Simulation summary

Calculations on La₂Sc₃In₂N₇ (space group R3m, No. 160) with GGA-PBEsol (remark: without LO-TO splitting) yield an ω_max(Γ) of 566 cm-1. With r²SCAN, we obtain for Ba₃SiO (space group Imma, No. 74) (remark: without LO-TO splitting) an ω_max(Γ) of 310 cm-1. With r²SCAN, we obtain for HfSeH₂ (space group Pmn2₁, No. 31) (remark: without LO-TO splitting) an ω_max(Γ) of 1433 cm-1. Calculations on magnesium selenide (space group R3m, No. 160) (+1% uniaxial strain along [1-100]) with r²SCAN (remark: without LO-TO splitting) yield an ω_max(Γ) of 313 cm-1. With rigid-ion Morse (force field), we obtain for Ni2GeO4 (space group Fd-3m) (remark: without LO-TO splitting) an ω_max(Γ) of 890 cm-1. Calculations on CaYLiS₃ (space group C2/m, No. 12) with GGA-PBEsol (remark: without LO-TO splitting) yield an ω_max(Γ) of 416 cm-1. Calculations on manganese hexafluorotitanate (space group Fm3̄m, No. 225) with WC (remark: without LO-TO splitting) yield an ω_max(Γ) of 618 cm-1. Calculations on IrPd (space group P4/mmm, No. 123) with PET-OMat-S (machine-learned potential) (remark: without LO-TO splitting) yield an ω_max(Γ) of 203 cm-1. With GGA-PBEsol, we obtain for Ruddlesden-Popper Ba2SnO4 (space group I4/mmm) (+2% uniaxial strain along [110], other dimensions held) (remark: without LO-TO splitting) an ω_max(Γ) of 568 cm-1. Experiment gives unstrained MgSiO3 (R-3) a highest zone-centre phonon of 802 cm⁻¹ (powder, 293 K, Raman spectroscopy). Calculations on magnesium metasilicate post-perovskite (space group Cmcm, No. 63) (+1% uniaxial strain along [010]) with r²SCAN (remark: without LO-TO splitting) yield an ω_max(Γ) of 830 cm-1. With r²SCAN, we obtain for MgZn8 (space group I4/mmm) (remark: without LO-TO splitting) an ω_max(Γ) of 258 cm-1. Calculations on Sr4PbS5 (space group I4/mmm) with GGA-PBEsol (remark: without LO-TO splitting) yield an ω_max(Γ) of 253 cm-1. Calculations on B2 cobalt aluminide (space group Pm3̄m, No. 221) (+1% biaxial strain in the (111) plane) with MACE-MPA-0 (machine-learned potential) (remark: without LO-TO splitting) yield an ω_max(Γ) of 291 cm-1. With HSE, we obtain for HfMoCu (space group P4/nmm, No. 129) (remark: without LO-TO splitting) an ω_max(Γ) of 293 cm-1. With PET-OMat-S (machine-learned potential), we obtain for SrNa₂SiTe₄ (space group I4̄2m, No. 121) (remark: without LO-TO splitting) an ω_max(Γ) of 337 cm-1. Calculations on SrCu₂SiS₄ (space group I4̄2m, No. 121) (+3.6% biaxial strain in the (001) plane, other dimensions held) with SevenNet-0 (machine-learned potential) (remark: without LO-TO splitting) yield an ω_max(Γ) of 433 cm-1. Calculations on Cs₂ZnF₅ (space group P4/mmm, No. 123) with r²SCAN (remark: without LO-TO splitting) yield an ω_max(Γ) of 472 cm-1. With r²SCAN, we obtain for anti-CdCl2-type diyttrium carbide (-1.6% biaxial strain in the (0001) plane) (remark: without LO-TO splitting) an ω_max(Γ) of 420 cm-1. Calculations on ordered PbGe₀.₂₅Sn₀.₇₅ (space group Amm2, No. 38) (-1.6% biaxial strain in the (010) plane) with PET-MAD-S 1.6 (machine-learned potential) (remark: without LO-TO splitting) yield an ω_max(Γ) of 202 cm-1. Calculations on RhAl₄ (space group R3̄m, No. 166) with r²SCAN (remark: without LO-TO splitting) yield an ω_max(Γ) of 386 cm-1. With GGA-PBEsol, we obtain for Na₄InI₅ (space group Immm, No. 71) (on the lattice of Na4AgI5) (remark: without LO-TO splitting) an ω_max(Γ) of 174 cm-1. Calculations on CaClI (space group C2/m, No. 12) (-1.5% uniaxial strain along [001]) with rVV10 (remark: without LO-TO splitting) yield an ω_max(Γ) of 240 cm-1. Calculations on ordered AlAs₀.₇₅Sb₀.₂₅ (space group P4̄m2, No. 115) with GGA-PBEsol (remark: without LO-TO splitting) yield an ω_max(Γ) of 371 cm-1. Calculations on ZrTi4VN6 (space group P3m1) with PET-OMAD-S (machine-learned potential) (remark: without LO-TO splitting) yield an ω_max(Γ) of 611 cm-1.